Compound  Symmetry  Case  experiment  Theory  Mean atomic volume [Å³ per atom]
PbSi6C7  R3m  -  -  PBE  12
MgS  P63mc  -1% biaxial strain in the (0001) plane  unstrained MgS (Fm-3m): volume = 17.61 Å³/atom (diffraction)  PET-OMat-S (machine-learned potential)  23
T1-phase NaNbO3  Cmcm  -1.5% biaxial strain in the (001) plane  unstrained NaNbO3 (Pbcm): volume = 11.88 Å³/atom (diffraction)  PET-MAD-S 1.6 (machine-learned potential)  12
CsPbBr2Cl  P4/mmm  +1% biaxial strain in the (110) plane  -  PET-MAD-S 1.6 (machine-learned potential)  40
wurtzite ZnSe  P6₃mc, no. 186  biaxially strained by +2% in the (0001) plane  unstrained ZnSe (P63mc): volume = 22.39 Å³/atom (diffraction)  PET-MAD-S 1.6 (machine-learned potential)  23
Al₂TaNbO₈  P2, no. 3  -  -  MACE-MPA-0 (machine-learned potential)  10
TlGaP₂  R3m, no. 160  -  -  PBE+D4  24
TiSnSi₂O₈  Immm, no. 71  -  -  MACE-MPA-0 (machine-learned potential)  10
HfTiS₄  P3m1, no. 156  -  -  r2SCAN+rVV10  21
pyrochlore In₂Ge₂O₇  -  biaxially strained by -1% in the (110) plane  unstrained In2Ge2O7 (C2/m): volume = 12.54 Å³/atom (diffraction)  PBE  11
ScGaN₂  R-3m, no. 166  -  -  PET-OMat-S (machine-learned potential)  11
h-BN  -  biaxially strained by -1% in the (0001) plane  unstrained BN (P63/mmc): volume = 9.04 Å³/atom (diffraction)  LDA  8
ZrGeSi2O8  C2/m  -  -  PET-OMat-S (machine-learned potential)  10
NbWS₄  Cm, no. 8  -  -  GFN1-xTB (tight binding)  16
Sr₂RuSnO₆  P4/mmm, no. 123  -  -  SevenNet-l3i5 (machine-learned potential)  13
rhombohedral WS₂  -  at 1.5 GPa  WS2 (R3m) at ambient pressure: volume = 17.74 Å³/atom (diffraction)  PET-OMAD-S+D3(BJ) (machine-learned potential)  16